Simulation summary

When KVCl₆ (space group F4̄3m) (-1% uniaxial strain along [111]) is calculated with HSE06 (remark: doubtful), the hole mass (harmonic mean over directions) is 1.847 m_e.

When TaVSSe₃ (space group P3m1) is calculated with r2SCAN+rVV10, the calculated band gap is 0.00 eV.

When Ru₆Cu₂IrCo₆ (space group Cm) (+1.6% uniaxial strain along [001], other dimensions held) is calculated with HSE06 (remark: not the ground state), the calculated band gap is 0.00 eV.

When CHN (space group I4mm) is calculated with r2SCAN+D4, the calculated band gap is 7.10 eV.

When VSnIrS6 (space group Cm) is calculated with HSE06+D3(BJ), the calculated band gap is 0.91 eV.

When TiMoS₄ (space group P6̄m2) (+2% biaxial strain in the (0001) plane) is calculated with LDA, the volume is 17.7 Å³ per atom.

We ran rev-vdW-DF2 on RhBi₂ (space group C2/m) and found that its density of states within about 0.2 eV of the Fermi level is 0.580 states/eV per atom.

We ran PBEsol on foordite (tin niobate) (+1.5% biaxial strain in the (001) plane) and found that its volume is 13.0 Å³ per atom. In the lab, unstrained SnNb2O6 (C2/c) shows a volume of 12.87 Å³/atom (diffraction).

When Pb₃Si₄C₅ (space group P3m1) is calculated with HSE06, the calculated band gap is 0.00 eV.

When Mn₂FePtPd₂ (space group P4mm) is calculated with mBEEF (remark: not the ground state), the net magnetic moment is 2.09 μB per atom.

When Ca₂TaZrO₆ (space group R3) is calculated with MS-PBEl, the density of states within about 0.2 eV of the Fermi level is 0.289 states/eV per atom.

We ran LDA on K₂ZnCoH₆ (space group P3̄m1) and found that its density of states within about 0.2 eV of the Fermi level is 0.311 states/eV per atom and its largest spin moment on one atom is 0.000 μB.